Calculated properties

MgLaCu2 [Fm-3m], +1.2% biaxial strain in the (111) plane by HSE12s → density of states within about 0.2 eV of the Fermi energy 0.782 states/eV per atom, average Fermi velocity 4.317 10⁵ m/s, half-trace of the in-plane stress tensor (compression negative) 0.359 GPa
Ag2 Li1 S4 Sb1 [I-4, tetragonal] by DFT-r2SCAN (remark: without LO-TO splitting) → highest-frequency Γ mode without LO–TO splitting 364 cm⁻¹
Ag1 F12 Ta2 [P-1, triclinic] by vdW-DF3-opt2 → volume per atom 15 Å^3/atom [expt.: volume 14.84 Å³/atom (diffraction)]
L12 TaRh3 [Pm-3m], -2.4% uniaxial strain along [001] by DFT-PBEsol (remark: without LO-TO splitting) → highest-frequency Γ mode without LO–TO splitting 238 cm⁻¹